DFT results

r2SCAN meta-GGA run on double perovskite La2MgGeO6 finished: mean atomic volume = 12 Å^3/atom
PBEsol+U+D3(BJ)-ATM run on zinc-blende ZnS (F-43m), -1% uniaxial strain along [001] finished: mean atomic volume = 19 Å^3/atom [observed: unstrained ZnS (F-43m): volume 19.84 Å³/atom (diffraction)]
r2SCAN meta-GGA run on orthorhombic CaSiPAs (I2_12_12_1, orthorhombic) finished: mean atomic volume = 23 Å^3/atom
r2SCAN meta-GGA run on cubic mercuric telluride (F-43m, cubic), (110) biaxial strain, ε = +1% finished: mean atomic volume = 36 Å^3/atom [observed: unstrained HgTe (F-43m): volume 34.01 Å³/atom (diffraction)]
HSE06+D3(BJ) run on tetragonal Hf3Se2 (I4/mmm, tetragonal) finished: mean atomic volume = 20 Å^3/atom
DFT (PBEsol) run on Al3B2As5 (Imm2), +3% biaxial strain in the (100) plane finished: mean atomic volume = 20 Å^3/atom
r2SCAN meta-GGA run on orthorhombic BiScAs2O8 (Pnc2, orthorhombic) finished: mean atomic volume = 12 Å^3/atom
DFT (PBEsol) run on monoclinic Ir3Mn (P2/m, monoclinic) finished: mean atomic volume = 14 Å^3/atom
DFT (PBEsol) run on monoclinic Cu2MgSiSSe3 (Cm, monoclinic) finished: mean atomic volume = 21 Å^3/atom
DFT-LDA run on hexagonal In2N (P6_3mc, hexagonal) finished: mean atomic volume = 16 Å^3/atom
DFT (PBEsol) run on rhombohedral AlGaSb2 (R3m, rhombohedral) finished: mean atomic volume = 29 Å^3/atom
PET-OMat-S (machine-learned potential) run on monoclinic CdZn2PbSe2Te2 (Cm, monoclinic) (remark: doubtful: this method may have relaxed the cell to another structure than the given one) finished: mean atomic volume = 31 Å^3/atom
r2SCAN+rVV10 run on orthorhombic TaVO4 (F222, orthorhombic) (remark: not the ground state) finished: mean atomic volume = 12 Å^3/atom
DFT (PBEsol) run on TaWAu8 (Cmmm) finished: mean atomic volume = 17 Å^3/atom
PET-OMat-S (machine-learned potential) run on orthorhombic Li2RbCsBr2Cl2 (Amm2, orthorhombic) finished: mean atomic volume = 32 Å^3/atom
r2SCAN meta-GGA run on tetragonal Mg2Hg2Se3Te (P-4m2, tetragonal), (100) biaxial strain, ε = +1.6% finished: mean atomic volume = 30 Å^3/atom
Vashishta (force field) run on SiO2 (P21/c), -2.4% biaxial strain in the (001) plane finished: mean atomic volume = 13 Å^3/atom [observed: unstrained SiO2 (P3221): volume 13.03 Å³/atom (diffraction)]
SCAN+rVV10 run on tetragonal HgCs2GeSe4 (I-42m, tetragonal) finished: mean atomic volume = 32 Å^3/atom
PET-OMat-S (machine-learned potential) run on tetragonal NiMgP (I4/mmm, tetragonal) finished: mean atomic volume = 14 Å^3/atom
DFT (PBEsol) run on orthorhombic NiV (Cmmm, orthorhombic) finished: mean atomic volume = 12 Å^3/atom
r2SCAN meta-GGA run on CdInGaSe2Te2 (C2), +1.2% uniaxial strain along [001] finished: mean atomic volume = 32 Å^3/atom
HSE06 hybrid DFT run on Ga2Al2TeSe5 (P1) finished: mean atomic volume = 27 Å^3/atom
HSE06 hybrid DFT run on tetragonal Fe2BaPAs (I4mm, tetragonal), -0.75% [100] uniaxial strain finished: mean atomic volume = 18 Å^3/atom
HISS run on monoclinic bismuth tetroxide (C2/c, monoclinic), +3% [001] uniaxial strain finished: mean atomic volume = 15 Å^3/atom [observed: unstrained BiO2 (C2/c): volume 13.98 Å³/atom (diffraction)]
PET-MAD-S 1.6 (machine-learned potential) run on monoclinic CdMg2Be3Se6 (C2, monoclinic) finished: mean atomic volume = 22 Å^3/atom
MS1 run on tetragonal ZnCaSrN2 (I4mm, tetragonal) finished: mean atomic volume = 18 Å^3/atom
DFT (PBEsol) run on Ti2V3Ni (R-3m) finished: mean atomic volume = 14 Å^3/atom
optPBE-vdW run on rhombohedral B2Sc3N5 (R3m, rhombohedral) finished: mean atomic volume = 11 Å^3/atom
DFT (PBEsol) run on orthorhombic BaSBr (Immm, orthorhombic) finished: mean atomic volume = 34 Å^3/atom
DFT (PBEsol) run on rammelsbergite (nickel diarsenide) (Pnnm, orthorhombic) finished: mean atomic volume = 16 Å^3/atom [observed: volume 16.29 Å³/atom (diffraction)]
SevenNet-l3i5+D3(BJ) (machine-learned potential) run on Sc2CuAgSe4 (Cm), at 1.5 GPa finished: mean atomic volume = 21 Å^3/atom
r2SCAN meta-GGA run on tetragonal Ti3Si4 (I4/mmm, tetragonal) finished: mean atomic volume = 15 Å^3/atom